DFT results

| formula | symmetry | case | method | remark | result | measured |
|---|---|---|---|---|---|---|
| Al4HfZrC5 | R3m | +1.2% biaxial strain in the (0001) plane | PBEsol | - | strain along the (0001) plane normal -0.528 % | - |
| Sn3Bi2 | Pn-3m | +3% uniaxial strain along [111] | MACE-MPA-0 (machine-learned potential) | - | E$_{strained}$ − E$_{unstrained}$ -0.305 meV/atom; uniaxial stress σ (positive in tension) -0.101 GPa | - |
| Pd1 Pt1 Si1 | F$\bar{4}$3m | +1.5% [001] uniaxial strain | PET-MAD-S 1.6 (machine-learned potential) | without LO-TO splitting | highest Γ-point phonon frequency 312 1/cm | - |
| AuTe2I | Pmma | -1.2% biaxial strain in the (001) plane | r²SCAN | - | volume per atom 31.6 Å^3/atom | unstrained AuTe2I (Pmma): volume = 30.24 Å³/atom (diffraction) |
| Al1 Ga2 O6 Sc1 | R3 | (0001)-plane biaxial strain: -2.25%, cell clamped out of plane | PBEsol | - | directionally averaged hole effective mass (harmonic mean) 2.038 mₑ; E$_{strained}$ − E$_{unstrained}$ 18.77 meV/atom; mean in-plane stress σ$_{∥}$ (positive = tensile) -13.73 GPa | - |
| C4 Ta2 Ti1 V5 | P3m1 | - | PBEsol | - | density of states within about 0.4 eV of the Fermi energy 0.645 states/eV per atom | - |
| CoPt3Si4 | Pm | - | PET-OMat-S (machine-learned potential) | - | polycrystalline shear modulus in the Voigt-Reuss-Hill approximation 75.23 GPa; modulus of elasticity (Hill average) 198.2 GPa; polycrystalline Poisson's ratio ν (Hill average) 0.318; aggregate compressional wave velocity V$_{P}$ 5.076 km/s; transverse acoustic velocity v$_{T}$ in polycrystalline form 2.625 km/s; Debye temperature from elastic constants 359.8 K | - |
| C1 Si7 Sn2 | P1 | - | PBEsol | doubtful: it relaxed to a cell whose proportions differ from the given one's by over 8% | polycrystalline shear modulus in the Voigt-Reuss-Hill approximation 51.25 GPa; modulus of elasticity (Hill average) 127.9 GPa; polycrystalline Poisson's ratio ν (Hill average) 0.248; aggregate compressional wave velocity V$_{P}$ 6.403 km/s; transverse acoustic velocity v$_{T}$ in polycrystalline form 3.708 km/s; Debye temperature from elastic constants 452.4 K | - |
| O1 Pb1 | - | two-dimensional crystal | PBEsol | - | E$_{vac}$ − E$_{VBM}$ 4.70 eV | - |
| Ag1 Cl1 S4 | I4$_{1}$/amd | - | PBEsol | - | calculated band-gap energy 0.00 eV | - |
| Mo1 Se1 Te1 | P6$_{3}$mc | - | PBE+SOC | - | average electron effective mass 0.50 mₑ | - |
| In2GaAlSb4 | Pmm2 | +2% biaxial strain in the (001) plane, other dimensions held | PBEsol | - | ⟨d$_{NN}$⟩ 2.744 angstrom; shortest In–neighbor distance in the first coordination shell 2.835 angstrom; distance from In to its farthest first-shell neighbor 2.838 angstrom | - |
| N5 Ta4 W1 | P$\bar{6}$m2 | +2% [0001] uniaxial strain | rev-vdW-DF2 | - | volume per atom 10.7 Å^3/atom | - |
| La1 Ni3 Pb2 | P6/mmm | under 3 GPa | PBE | - | relative volume variation -3.227 % | - |
| Hg1 Se1 Sn1 Te1 | Pm | - | HSE06 | - | calculated band-gap energy 0.00 eV | - |
| InSbSeTe2 | Cm | - | PET-MAD-S 1.6+D3(BJ) (machine-learned potential) | - | polycrystalline shear modulus in the Voigt-Reuss-Hill approximation 10.44 GPa; modulus of elasticity (Hill average) 27.82 GPa | - |
| Nb3 W2 | Fmmm | - | PET-OMAD-S (machine-learned potential) | - | bulk modulus B$_{0}$ 194 GPa | - |
| cubic CrN | - | - | PBEsol | not the ground state | density of states within about 0.2 eV of the Fermi energy 1.119 states/eV per atom; mean Fermi velocity ⟨v$_{F}$⟩ 2.606 10⁵ m/s; degree of spin polarisation around E$_{F}$ 51.71 %; polycrystalline shear modulus in the Voigt-Reuss-Hill approximation 101.5 GPa; modulus of elasticity (Hill average) 264.5 GPa; elastic tensor component C$_{11}$ 458.6 GPa | Young's modulus = 400 GPa (298 K); CrN (Fm-3m): C11 = 540 GPa (film, X-ray diffraction strain analysis of a polycrystalline coating) |
| Hf1 O8 Si3 | R3m | - | revPBE | - | formation energy per atom -2.69 eV atom⁻¹ | - |
| K1 O2 Sc1 | R$\bar{3}$m | -3% [1$\bar{1}$00] uniaxial strain | PBEsol | - | E$_{strained}$ − E$_{unstrained}$ 8.288 meV/atom; uniaxial stress σ (positive in tension) -6.336 GPa | - |
| MgZn2HgSe4 | Pmm2 | +1% biaxial strain in the (001) plane, other dimensions held | WC | - | calculated band-gap energy 0.52 eV | - |
| Al2 Ga3 In1 P6 | P3m1 | - | PET-OMAD-S (machine-learned potential) | - | polycrystalline shear modulus in the Voigt-Reuss-Hill approximation 39.40 GPa; modulus of elasticity (Hill average) 100.9 GPa; elastic tensor component C$_{11}$ 131.3 GPa; elastic tensor component C$_{12}$ 54.85 GPa; elastic tensor component C$_{13}$ 39.60 GPa; elastic tensor component C$_{33}$ 159.3 GPa | - |
| Fe3Si | Pm-3n | - | PBEsol | - | elastic tensor component C$_{44}$ 80.08 GPa; maximum site-projected spin moment 2.032 μ_B; polycrystalline Poisson's ratio ν (Hill average) 0.280; aggregate compressional wave velocity V$_{P}$ 6.754 km/s; transverse acoustic velocity v$_{T}$ in polycrystalline form 3.732 km/s; Debye temperature from elastic constants 557.5 K | Fe3Si (Cu2MnAl type, Fm-3m): ordered moment = 2.15 μB (for Fe, Fe II site); Fe3Si (Fm-3m): Debye temperature = 477 K |
| Mo1 Re1 Se4 | - | two-dimensional crystal, using the MoReS$_{4}$ cell parameters | PBE | - | electron work function 4.21 eV | - |